Calculated properties

1. FO<sub>3</sub>SSb (P2<sub>1</sub>/m, no. 11): LDA E<sub>f</sub> -1.54 eV atom⁻¹
2. LiPd<sub>7</sub> (Fm-3m, no. 225): LDA calculated energy gap 0.00 eV
3. VIr (Cmcm): vdW-DF-C09 E<sub>f</sub> -0.55 eV atom⁻¹
4. CuInSe<sub>2</sub> (copper indium selenide) (R3m, no. 160): PET-OMAD-S (machine-learned potential) bulk modulus 56 GPa; vs experiment: CuInSe2 (chalcopyrite, I-42d): bulk modulus = 53.6 GPa
5. Bi<sub>2</sub>CrCuO<sub>6</sub> (C2/m, no. 12): optB88-vdW density of states N(E) averaged over approximately E<sub>F</sub> ± 0.2 eV 0.530 states/eV per atom, spin polarization ratio near the Fermi energy 29.54 %, maximum spin magnetic moment on a single atom 1.975 Bohr magnetons
6. AuPd<sub>6</sub>Pt (Fm-3m, no. 225): SevenNet-l3i5 (machine-learned potential) bulk modulus 176 GPa
7. AlBr<sub>6</sub>InRa (R3, no. 146): r2SCAN+D3(BJ)-ATM+SOC hole effective mass (harmonic mean over directions) 2.118 m_e, ΔH<sub>mix</sub> relative to RaIn<sub>2</sub>Br<sub>6</sub> (R3) and RaAl<sub>2</sub>Br<sub>6</sub> (R3) -12.22 meV atom⁻¹
8. SrZnO2 (Pnma), at 12 GPa: HSE calculated energy gap 3.87 eV; vs experiment: SrZnO2 (Pnma): band gap = 3.95 eV (nanostructure, optical absorption edge)